TiRhNi2 (P4/mmm) by r²SCAN+rVV10 => volume 12.2 Å³ per atom
HfZrCu (No. 123) by r²SCAN+rVV10 => volume 18.7 Å³ per atom
strontium thioaluminate (No. 97), +1.6% biaxial strain in the (110) plane by DFT-HSE06 => volume 24.2 Å³ per atom
zirconium monosulfide (No. 129), -1% biaxial strain in the (001) plane by DFT-r2SCAN => volume 17.8 Å³ per atom [experiment: unstrained ZrS (P4/nmm): volume 19.88 Å³/atom (diffraction)]
BaCa2P2 (P-3m1), +1.5% uniaxial strain along [11-20] by r²SCANh => volume 31.1 Å³ per atom
In5P2Sb3 (Imm2) by r²SCAN+D4 => volume 30.8 Å³ per atom
In2GaAl3N6 (P3m1) by DFT-PBEsol => volume 12.2 Å³ per atom
ordered LiGeAs0.5P0.5 (No. 6) by DFT-r2SCAN => volume 19.6 Å³ per atom